First-principles data

PBEsol gives PdNiGeSi (space group Pm) a volume per atom of 13.9 Å³ per atom. RPBE gives ordered Si0.125Ge0.875 (space group Pmm2, no. 25) a volume per atom of 24.2 Å³ per atom. PBE predicts that ordered Zn0.25Cd0.75O (space group P-43m, no. 215) (under biaxial strain of +1% in the (111) plane) has a volume per atom of 15.9 Å³ per atom. Experimentally, Nb3Si (Pm-3m) has a volume of 18.79 Å³/atom (diffraction). r2SCAN predicts that Cu3Au-type Nb3Si has a volume per atom of 16.7 Å³ per atom. PBEsol gives Hf1 O6 Pb1 Sr1 Ti1 (space group I-4, no. 82) a volume per atom of 12.7 Å³ per atom. PBE predicts that Nb1 O8 Ti2 V1 (space group Cmm2, no. 35) has a volume per atom of 10.9 Å³ per atom. Measurements on SiC (R3m) find a volume of 10.33 Å³/atom (diffraction). CHGNet 0.3.0+D3(BJ) (machine-learned potential) predicts that 4H-SiC (space group P63mc) has a volume per atom of 10.3 Å³ per atom. When Li1 Zn1 (Fd-3m) is measured, the volume is 15.14 Å³/atom (diffraction). MACE-MPA-0 (machine-learned potential) predicts that Li1 Zn1 (space group P42/mmc, no. 131) has a volume per atom of 14.7 Å³ per atom. PBEsol predicts that MgZnO2 (space group R3m) has a volume per atom of 11.9 Å³ per atom. LDA predicts that ordered Si0.5Sn0.5 (space group R3m, no. 160) has a volume per atom of 26.2 Å³ per atom. Experiment gives TiO2 (P42/mnm) a volume of 10.39 Å³/atom (300 K, diffraction). PBEsol gives titanium(IV) oxide (TiO2) (space group P6222, no. 180) a volume per atom of 19.6 Å³ per atom. EAM (force field) gives Ag3 Au1 (space group Pmmn, no. 59) (under uniaxial strain of +2.4% in the [010] direction) a volume per atom of 17.1 Å³ per atom. MACE-MPA-0 (machine-learned potential) predicts that AgScPBr (space group R3m) has a volume per atom of 24.8 Å³ per atom. optB88-vdW predicts that Nb1 Pt3 S6 Se2 (space group P2/m, no. 10) (under biaxial strain of -3% in the (100) plane) has a volume per atom of 19.8 Å³ per atom. LDA predicts that InVSe4 (space group Cmmm) (at 5 GPa) has a volume per atom of 21.7 Å³ per atom. SevenNet-0 (machine-learned potential) predicts that CrSi2-type WAl2 (space group P6222) has a volume per atom of 15.5 Å³ per atom. PBEsol gives barium ferroniobate (Ba2FeNbO6) (space group P4/mmm, no. 123) (under biaxial strain of +3% in the (001) plane) (remark: not the ground state) a volume per atom of 13.5 Å³ per atom. MACE-MPA-0 (machine-learned potential) predicts that B2 Ba2 Hg1 O6 (space group R-3m, no. 166) (at 7.5 gigapascals) has a volume per atom of 13.5 Å³ per atom. PBEsol gives Al1 Au1 Cd1 O4 (space group R3m, no. 160) a volume per atom of 12.4 Å³ per atom. PBE gives SnSi2 (space group I-4m2) a volume per atom of 25.2 Å³ per atom. As measured, unstrained CsPbBr3 (Pm-3m) has a volume of 40.45 Å³/atom (diffraction). PBEsol gives cubic caesium lead bromide (under uniaxial strain of -3% in the [110] direction) a volume per atom of 40.1 Å³ per atom. As measured, GeO2 (P3121) has a volume of 13.54 Å³/atom (298 K, diffraction). rigid-ion Morse (force field) predicts that hexagonal germanium(IV) oxide has a volume per atom of 16.6 Å³ per atom. As measured, NaVS2 (R3m) has a volume of 16.98 Å³/atom (diffraction). PBEsol gives O3-type NaVS2 (remark: not the ground state) a volume per atom of 17.5 Å³ per atom. PBE gives CuAu-ordered Ga0.5Al0.5N a volume per atom of 11.2 Å³ per atom.